Simulation summary

When Td-TaIrTe4 is calculated with PBE+D3(BJ), the volume is 25.3 Å³ per atom.
When NiAg (No. 187) is calculated with GGA-PBE, the volume is 14.4 Å³ per atom.
We ran MACE-MPA-0 (machine-learned potential) on MgZnGeSiO6 (R3) and found that its volume is 9.7 Å³ per atom.
We ran PET-MAD-S 1.6 (machine-learned potential) on zinc-blende CdTe (F-43m) and found that its volume is 35.2 Å³ per atom. In the lab, it shows a volume of 34.01 Å³/atom (diffraction).
When Al5InP2As3Sb (Cm) is calculated with GGA-PBEsol, the volume is 23.8 Å³ per atom.
When Pd2Al (No. 62) is calculated with GGA-PBE, the volume is 14.8 Å³ per atom.
We ran SevenNet-0 (machine-learned potential) on CuSe (No. 194) and found that its volume is 16.9 Å³ per atom.
We ran GGA-PBEsol on HfSnGeSiO8 (No. 44) and found that its volume is 10.5 Å³ per atom.
We ran GGA-PBE on NaCl-type MgTe and found that its volume is 26.7 Å³ per atom. In experiments on MgTe (P63mc), the volume is 32.42 Å³/atom (diffraction).
We ran DFT-LDA on HfTiN2 (No. 123) and found that its volume is 10.2 Å³ per atom.
When Sb4S3Te3 (No. 12) is calculated with PBE+D3(BJ), the volume is 27.6 Å³ per atom.
We ran GGA-PBEsol on HfTaZr2Fe8 (No. 156) and found that its volume is 13.4 Å³ per atom.
When Al5InP3As3 (No. 8) is calculated with GGA-PBE, the volume is 23.1 Å³ per atom.
When LiGaO2 (No. 33) is calculated with r²SCAN, the volume is 10.8 Å³ per atom. In experiments on it, the volume is 10.75 Å³/atom (diffraction).
When Sr4HfTiZr2O12 (No. 83) is calculated with r²SCAN, the volume is 13.4 Å³ per atom.
We ran MACE-MPA-0 (machine-learned potential) on Cs5RbO2Br2 (No. 139) and found that its volume is 39.0 Å³ per atom.
When Ta5NbC3 (No. 8) is calculated with GGA-PBE, the volume is 14.0 Å³ per atom.
We ran GGA-PBEsol on MnFe2Co2 (No. 44) (remark: doubtful) and found that its volume is 10.2 Å³ per atom.
We ran PET-OMat-S+D3(BJ) (machine-learned potential) on ScSbSe2Te (No. 160) and found that its volume is 26.2 Å³ per atom.
When α-SnSe (Pnma) is calculated with rev-vdW-DF2, the volume is 27.3 Å³ per atom. Experiment gives SnSe (Fm-3m) a volume of 27.27 Å³/atom (diffraction).
When tetragonal BaTiO3 is calculated with MACE-MPA-0 (machine-learned potential), the volume is 13.4 Å³ per atom. Measurements on BaTiO3 (P4mm) find a volume of 12.81 Å³/atom (298 K, diffraction).
When ScGa3O6 (No. 1) is calculated with SevenNet-0 (machine-learned potential), the volume is 11.0 Å³ per atom.
We ran r²SCAN+D3(BJ) on SiGeC2 (P-4m2) and found that its volume is 11.1 Å³ per atom.
We ran r²SCAN on TaW2N3 (No. 6) and found that its volume is 10.4 Å³ per atom.